{"formula": "Sr₄In₂Zn₆Sn₃Ge₅", "sg": "Fmm2, No. 42", "case": "biaxially strained by +0.75% in the (001) plane", "xc": "PBEsol", "average volume per atom [Å³ per atom]": 22.8}
{"formula": "In₃Ga₂N₂As₃", "sg": "Cm, No. 8", "xc": "MACE-MPA-0 (machine-learned potential)", "average volume per atom [Å³ per atom]": 20.9}
{"formula": "ZrVMo₂N₄", "sg": "P2/m, No. 10", "case": "P2/m chemical order, 44% hetero-pairs", "xc": "PBEsol", "average volume per atom [Å³ per atom]": 10.0}
{"formula": "CaAgTeBr", "sg": "R-3m", "xc": "rev-vdW-DF2", "average volume per atom [Å³ per atom]": 29.2}
{"formula": "Hf4SnSe8Te2", "sg": "P3m1", "xc": "r2SCAN+rVV10", "average volume per atom [Å³ per atom]": 26.6}
{"formula": "Zr4Ru8SnGe3", "sg": "Pm-3m", "xc": "r²SCAN", "average volume per atom [Å³ per atom]": 15.6}
{"formula": "Mg₂HgZn₂Te₅", "sg": "I4̄m2, No. 119", "xc": "r²SCAN", "average volume per atom [Å³ per atom]": 31.9}
{"formula": "ordered Sn₀.₁Ge₀.₁Si₀.₈", "sg": "Imm2, No. 44", "case": "uniaxial strain ε = -1% along [001]", "xc": "r²SCAN", "average volume per atom [Å³ per atom]": 21.5}
{"formula": "Fe5Ge7", "sg": "I4mm", "xc": "PBEsol", "average volume per atom [Å³ per atom]": 14.0}
{"formula": "Cu₆Pb", "sg": "R3̄m, No. 166", "xc": "PET-OMAD-S (machine-learned potential)", "average volume per atom [Å³ per atom]": 13.7}
{"formula": "CdSnZn2O4", "sg": "Pmm2", "xc": "PBEsol", "average volume per atom [Å³ per atom]": 15.9}
{"formula": "Sr2RuS4", "sg": "I4/mmm", "case": "at 1 GPa", "xc": "PET-MAD-S 1.6 (machine-learned potential)", "average volume per atom [Å³ per atom]": 22.6}
{"formula": "C₄H₄N₆S₂", "sg": "C2/c, No. 15", "measured": "volume = 11.82 Å³/atom (293 K, diffraction)", "xc": "HSE06+D3(BJ)", "average volume per atom [Å³ per atom]": 11.7}
{"formula": "Ge₈SiC₇", "sg": "P3m1, No. 156", "case": "biaxially strained by -0.8% in the (0001) plane", "xc": "rev-vdW-DF2", "average volume per atom [Å³ per atom]": 13.6}
{"formula": "TiAuAl", "sg": "P6₃/mmc, No. 194", "case": "biaxially strained by +1.5% in the (101̄0) plane", "xc": "HSE06", "average volume per atom [Å³ per atom]": 16.5}
{"formula": "Te₂SeSO₈", "sg": "Cm, No. 8", "case": "uniaxial strain ε = +0.5% along [010]", "xc": "PBEsol", "average volume per atom [Å³ per atom]": 15.1}